DFT results

tetragonal PbSnTe$_{2}$ in P4/mmm, tetragonal
functional: DFT (r2SCAN)
calculated lowest direct band-gap energy E$_{dir}$: 0.218 eV

monoclinic CuGaAsCl (010) in Cc, monoclinic, 3.9 Å thick film
functional: PBE+D4
electron affinity χ: 3.34 eV

tetragonal InGa$_{2}$PAs$_{2}$ in I-4m2, tetragonal
functional: DFT (PBEsol)
average electron effective mass: 0.03 m₀

SrSi2 in P4332, Ge substituting for Si, 1 in 16
functional: PET-MAD-S 1.6 (machine-learned potential)
substitutional energy: -0.09 eV

orthorhombic LiBiI$_{4}$ in Imma, orthorhombic
functional: SevenNet-0 (machine-learned potential)
mean atomic volume: 41.5 Å3/atom

B3 ZnO, neutral missing O atom, supercell of 32 atoms, under oxygen-rich conditions
functional: DFT (LDA)
remark: doubtful: it includes the strain energy of another functional's geometry
energy of formation: 5.14 eV

orthorhombic LaAlO$_{3}$ in Imma, orthorhombic
functional: DFT (PBEsol)
cell parameter a: 5.339 Å
b-axis length: 7.539 Å
c: 5.362 Å
theoretical density: 6.583 g/cm3
mean nearest-neighbour distance: 2.010 Å
mean separation ⟨d⟩ between aluminum and its 6 closest neighbors: 1.899 Å
lab value: LaAlO3 (perovskite, R-3c): density 6.532 g/cm³ (from unit-cell volume)

orthorhombic W$_{2}$MoSi$_{6}$ (001) in C222, orthorhombic, 13.2 Å thick film
functional: vdW-DF-C09
remark: doubtful: it includes the strain energy of another functional's geometry
surface energy γ: 2.52 J m-2

γ-Mg$_{2}$SiO$_{4}$, neutral missing Mg atom, 56-atom supercell, elemental reference states
functional: MACE-MPA-0+D3(BJ) (machine-learned potential)
energy of formation: 6.84 eV

orthorhombic HfTi$_{3}$Si$_{2}$Ge$_{2}$ in Fmmm, orthorhombic
functional: DFT (PBEsol)
remark: doubtful: it includes the strain energy of another functional's geometry
E$_{mix}$ (ref. Ti$_{2}$SiGe and Hf$_{2}$SiGe, both Pmmm): 18.41 meV atom⁻¹

orthorhombic ordered Sn$_{0.5}$Ge$_{0.5}$O$_{2}$ (100) in Pmn2$_{1}$, orthorhombic, 9.3 Å thick film
functional: hybrid DFT (HSE06)
calculated band-gap energy: 1.88 eV

tetragonal EuTiO$_{3}$
functional: DFT (LDA)
mean atomic volume: 11.2 Å3/atom
lab value: EuTiO3 (Pm-3m): volume 11.91 Å³/atom (diffraction)

cubic CdO (001) in Fm-3m, cubic, 9.4 Å thick film
functional: DFT (PBEsol)
mean nearest-neighbour distance: 2.348 Å
slab thickness between the outermost nuclei: 7.074 Å
shortest interatomic contact: 2.342 Å

ZrTiSi2 in Pmn21, (100) surface, 5.6 Å film
functional: DFT (r2SCAN)
work function Φ: 3.89 eV

monoclinic GeCSi$_{10}$ in Cm, monoclinic
functional: DFT (PBE)
mean atomic volume: 18.7 Å3/atom

hexagonal Y$_{3}$SiF$_{5}$ in P-62m, hexagonal, neutral missing Y atom, 27-atom supercell, elemental reference states
functional: DFT (PBEsol)
energy of formation: 2.02 eV

monoclinic ordered PbSe$_{0.6}$Te$_{0.4}$ (100) in C2/m, monoclinic, 19.1 Å thick film
functional: DFT (LDA)
ionization potential (IP): 4.94 eV

Sn3SSe5 in P31m, sheet, 2 layers
functional: PBE0@PBE
remark: doubtful
electron affinity χ: 4.80 eV

orthorhombic BaPbZr$_{2}$O$_{6}$ in Amm2, orthorhombic, neutral missing O atom (6-fold site), 30-atom supercell, elemental reference states
functional: SCAN
remark: doubtful: it includes the strain energy of another functional's geometry
energy of formation: 6.95 eV

monoclinic CuIn$_{2}$ (010) in C2/m, monoclinic, 8.9 Å thick film
functional: DFT (LDA)
remark: doubtful
DOS near E$_{F}$ (about ±0.2 eV): 0.427 states/eV per atom

2H-SiC in P63mc, Al substituting for Si, under -0.75% of biaxial strain in the (0001) plane, 1 in 18
functional: SevenNet-l3i5 (machine-learned potential)
substitutional energy: 0.69 eV

delafossite CuYO$_{2}$ in R-3m, rhombohedral
functional: DFT (PBE)
mean atomic volume: 15.8 Å3/atom

cubic TaNiSi in F-43m, cubic, neutral missing Si atom, 24-atom supercell, elemental reference states
functional: DFT (PBE)
remark: doubtful: it includes the strain energy of another functional's geometry
energy of formation: 1.68 eV

orthorhombic VMo$_{4}$ (010) in Fmmm, orthorhombic, 6.7 Å thick film
functional: DFT (PBE)
DOS near E$_{F}$ (about ±0.2 eV): 1.174 states/eV per atom

monoclinic PtPd (100) in C2/m, monoclinic, 18.2 Å thick film
functional: PET-OMAD-S (machine-learned potential)
surface energy γ: 1.62 J m-2

WMoC in I-4m2, (100) surface, 6.5 Å film
functional: DFT (r2SCAN)
remark: doubtful: it includes the strain energy of another functional's geometry
surface energy γ: 2.30 J m-2

Cu2Al3 in P-3m1, Zn substituting for Al (11-fold site), under +1.6% of biaxial strain in the (0001) plane, 1 in 27
functional: PET-OMat-S (machine-learned potential)
substitutional energy: -0.01 eV

TaAl in P-6m2, (11-20) surface, 7.3 Å film
functional: DFT (r2SCAN)
work function Φ: 3.86 eV

KNb4O5F in P4/mmm, N substituting for O (4-fold site), 1 in 15
functional: DFT (r2SCAN)
DOS near E$_{F}$ (about ±0.4 eV): 0.249 states/eV per atom

trigonal ordered AlAs$_{0.5}$P$_{0.5}$ in P3m1, trigonal, neutral Al self-interstitial, calculated in a cell of 48 atoms
functional: PBEsol+D3(BJ)
calculated HOMO-LUMO energy gap ΔE$_{HL}$: 0.000 eV

HfZrGe2O8 in I-4m2, Sb substituting for Ge (site 1 of 2), 1 in 6
functional: DFT (PBEsol)
remark: doubtful
substitutional energy: 3.45 eV

2H-CuInO$_{2}$, Pb substituting for In, 1/8 substitution
functional: DFT (r2SCAN)
remark: doubtful
cell spin magnetic moment: 0.125 Bohr magnetons
maximum spin magnetic moment on a single atom: 0.024 Bohr magnetons